Calculated properties

According to CHGNet 0.3.0+D3(BJ) (machine-learned potential), Hg$_{2}$GeSe$_{4}$ (No. 82) (+1.5% equibiaxial strain in (100), other strain components zero) has an energy relative to the unstrained cell of 2.472 meV/atom and a mean in-plane stress, positive in tension of 0.899 GPa.

At the PET-OMat-S (machine-learned potential) level, Rh$_{2}$Co$_{4}$Ni (No. 44) (biaxial ε$_{∥}$ = -0.8%, (100) plane) shows a volume of 11.8 Å³/atom.

At the PBE level, SnWO$_{5}$ (No. 6) shows a volume of 13.9 Å³/atom.

According to PBEsol, Ti$_{3}$VO$_{8}$ (No. 115) has a net magnetic moment of 0.08 μB/atom.

At the PBEsol level, Al2AsSb (P3m1) shows a bulk modulus of 61 GPa.

Measurements on WSSe (alloy, P63/mmc) find an optical gap of 1.77 eV (1 layer, micro-photoluminescence peak). At the GFN1-xTB (tight binding) level, WSSe (No. 164) (biaxial ε$_{∥}$ = +2%, (0001) plane) shows a theoretical smallest direct gap of 0.766 eV.

At the PET-MAD-S 1.6 (machine-learned potential) level, CuGaSeTe (No. 156) (remark: without LO-TO splitting) shows a highest zone-center phonon frequency of 277 cm-1.

According to r2SCAN, PbCd$_{2}$SeTe$_{2}$ (No. 8) has a formation energy of -0.51 eV/atom.